Benchmark for Rb2NbF6 (P-3m1)

Volume
- calculated, DFT-r2SCAN: 16.79 Å³/atom
- calculated, DFT-PBE: 18.2 Å³/atom
- experiment: 17.03 Å³/atom (293 K, diffraction)

Lattice constant c
- calculated, DFT-r2SCAN: 4.562 Å
- experiment: 4.801 Å (293 K, diffraction)

Lattice constant a
- calculated, DFT-r2SCAN: 6.166 Å
- experiment: 6.071 Å (293 K, diffraction)